Calculated properties

crystal	symmetry	case	theory	result	experiment
TiPtSi (titanium platinum silicide)	Pnma	(101) face	r2SCAN	work function 4.15 eV	-
Zr-Tc-In compound Zr2TcIn	P4/mmm	-	r2SCAN	density 8.22 g/cm³; energy above competing phases -9 meV/atom; cohesive energy 5.46 eV/atom; states at Fermi level 0.26 per eV per atom	-
Ta-Mn-Os compound Ta4Mn3Os	Pmmm	(112) face, spin polarisation off	r2SCAN	surface energy 3.06 J/m2	-
Ni-Rh-Al compound NiRhAl2	Fm-3m	-	r2SCAN	volume 12.6 Å³/atom	-
La2Co2O3Se2	I4/mmm	-	r2SCAN	bulk modulus 89 GPa	-
LaYO3	Ibca	-	G0W0 with the Bethe-Salpeter equation (from r2SCAN)	calculated optical gap by G0W0 and the Bethe-Salpeter equation 5.31 eV; energy of the lowest direct exciton by G0W0 and the Bethe-Salpeter equation 5.31 eV; calculated binding energy of the exciton that the optical gap counts 0.45 eV	-
Sc2FeRh5B2 (scandium iron rhodium boride)	P4/mbm	-	r2SCAN	volume 13.1 Å³/atom	volume 13.13 Å³/atom (diffraction)
NbPt6Ga	P4/mmm	-	r2SCAN	bulk modulus 249 GPa	-
Rb2AgVS4 (rubidium silver vanadium sulfide)	Fddd	-	r2SCAN+rVV10	formation energy -1.12 eV/atom	-
SrAs2S4	P1	-	r2SCAN	density 3.28 g/cm³; energy above competing phases 54 meV/atom; cohesive energy 3.55 eV/atom	-
CsPO3	P21/c	-	r2SCAN	formation energy -2.45 eV/atom	formation enthalpy -1241 kJ/mol (298.15 K, National Bureau of Standards evaluation)
ordered Cd0.2Zn0.8Se0.8S0.2	Imm2	-	r2SCAN	formation energy -0.85 eV/atom	-
inverse Heusler Fe2CoGa	-	-	the RPA on formation and cohesion (on r2SCAN's orbitals)	cohesive energy by the RPA 4.05 eV per atom	-
SrAl2SiO3N2	P212121	-	r2SCAN	volume 12.5 Å³/atom	-
RbCaBr3 (rubidium calcium bromide)	Pnma	-	r2SCAN	formation energy -2.22 eV/atom	-
Zr3WN4 (zirconium tungsten nitride)	Pm-3m	-	r2SCAN	largest atomic moment 0.27 μB; magnetisation 0.06 T; size of the spin polarisation at Fermi level 8 %; lead of parallel spins over the best other order 8 meV per magnetic atom	-